Computed values

CuCd$_2$GaS$_4$ [I$\bar{4}$2m, no. 121], -0.5% uniaxial strain along [001]
functional: MACE-MPA-0 (machine-learned potential)
atomic volume: 22.6 Å3/atom

MgTaBi [P4/nmm, no. 129], on the lattice of MgHfBi
functional: PET-OMat-S (machine-learned potential)
B$_0$: 49 GPa

ScZr$_2$Cu$_3$Al$_3$ [Amm2, no. 38]
functional: HISS+SOC
atomic volume: 16.6 Å3/atom

Hg$_2$Cd$_3$Se$_4$Te [Imm2, no. 44], -1% biaxial strain in the (100) plane
functional: MACE-MPA-0 (machine-learned potential)
atomic volume: 31.5 Å3/atom

WPd$_8$ [I4/mmm, no. 139]
functional: PBEsol
remark: without LO-TO splitting
top zone-centre optical mode: 226 cm^-1

Rb$_2$CsNbO$_4$ [I$\bar{4}$2m, no. 121], +4.5% shear strain between [001] and [100]
functional: TASK
remark: doubtful
directionally averaged hole effective mass (harmonic mean): 7.238 m₀

Sc3SbIn2F14 [Imm2]
functional: PBEsol
remark: doubtful
electron effective mass: 3.88 m₀

Co3CuAl3 [R3m], +3% uniaxial strain along [0001]
functional: PBEsol
remark: doubtful
avg. transverse strain ε$_T$: -0.640 %

Co2Pd2GeSi [P4mm]
functional: PBEsol+DMFT
largest lasting magnetic moment of any d shell in the paramagnetic regime: 0.675 μB
maximum instantaneous local moment of a d shell: 1.502 μB
quasiparticle mass enhancement: 2.030

Mg2AsN3 [Cmc21], +1.12% shear strain between [100] and [001]
functional: PBEsol
median optical transition energy E$_{med}$: 7.494 eV
energy difference ΔE with respect to the unstrained lattice: 0.370 meV per atom
stress in shear: 0.876 GPa

Al$_5$B$_2$P$_2$As$_5$ [R3m, no. 160], +3% biaxial strain in the (0001) plane
functional: r2SCAN
directionally averaged hole effective mass (harmonic mean): 0.269 m₀
energy difference ΔE with respect to the unstrained lattice: 19.33 meV per atom
avg. in-plane stress (+ = tension): 5.036 GPa

YScO$_4$ [Cm, no. 8]
functional: SevenNet-0 (machine-learned potential)
B$_0$: 117 GPa

Mg3PbSe2Te2 [Fmm2]
functional: PBEsol
formation energy: -0.79 eV per atom

ordered Rb$_{0.25}$K$_{0.75}$I [Cmmm, no. 65]
functional: r2SCAN
atomic volume: 46.2 Å3/atom

C$_{10}$H$_{11}$NTe [P$\bar{1}$, no. 2], at 2 GPa
functional: r2SCAN+D3(BJ)
atomic volume: 9.2 Å3/atom
experiment: C10H11NTe (P-1) at ambient pressure: volume = 11.24 Å³/atom (294 K, diffraction)

La$_2$Al$_2$Pb$_3$Ge [P3m1, no. 156], -0.8% uniaxial strain along [11-20]
functional: SG4
density of states N(E) averaged over approximately E$_F$ ± 0.2 eV: 0.543 states/eV per atom

Cr2Nb2C3 [C2/m]
functional: BLYP
density of states N(E) averaged over approximately E$_F$ ± 0.2 eV: 0.546 states/eV per atom

Ti$_2$BiSb$_3$ [Fmm2, no. 42], +1% biaxial strain in the (001) plane, other dimensions held
functional: r2SCAN+rVV10
density of states N(E) averaged over approximately E$_F$ ± 0.2 eV: 0.314 states/eV per atom

Li$_3$NpO$_4$ [Fmmm, no. 69]
functional: PBEsol
volumetric mass density: 6.480 g/cc
mean nearest-neighbour (NN) spacing: 2.040 Å
unit-cell parameter a: 6.277 Å
b: 8.235 Å
lattice parameter c: 12.76 Å
average distance from the Li site to its first coordination shell: 2.174 Å

MgSnH$_6$ [P312, no. 149]
functional: PET-MAD-S 1.6 (machine-learned potential)
elastic tensor component C$_{44}$: 34.09 GPa
Hill-averaged Poisson ratio: 0.181
longitudinal wave velocity of the polycrystalline aggregate: 4.872 km/s
v$_t$ (polycrystal): 3.041 km/s
Debye temperature from elastic constants: 448.9 K

TaTiWMo$_5$ [I4mm, no. 107]
functional: PET-OMat-S (machine-learned potential)
B$_0$: 231 GPa

IrCu$_{11}$ [P$\bar{6}$2m, no. 189], on the lattice of IrCo11
functional: PBEsol
theoretical band gap: 0.00 eV

ScPtCuSn [F-43m]
functional: PBEsol
atomic volume: 16.7 Å3/atom

Sr$_4$GeSeI$_2$ [P2/m, no. 10]
functional: r2SCAN
formation energy: -1.66 eV per atom